| Compound | Space group | System | Theory | Remark | Result | measured |
|---|---|---|---|---|---|---|
| Ga₃N₈V₃ | Pm | under uniaxial strain of -1.5% in the [001] direction | PET-OMat-S (machine-learned potential) | - | elastic strain energy 0.685 meV/atom; uniaxial stress (tension positive) -1.066 GPa | - |
| CoPt | P6₃/mmc | spin-polarized, FM | GGA-PBEsol | - | V/N 13 Å³ per atom | CoPt (P4/mmm): volume = 13.34 Å³/atom (diffraction) |
| NiAs-type vanadium phosphide | - | - | MS2 | doubtful: it includes the strain energy of another functional's geometry | formation energy from the elements -0.8 eV per atom | formation enthalpy = -255.2 kJ/mol (298 K, relative to red phosphorus) |
| GaAl4P5 | R3m | - | GGA-PBE | - | formation energy from the elements -0.6 eV per atom | - |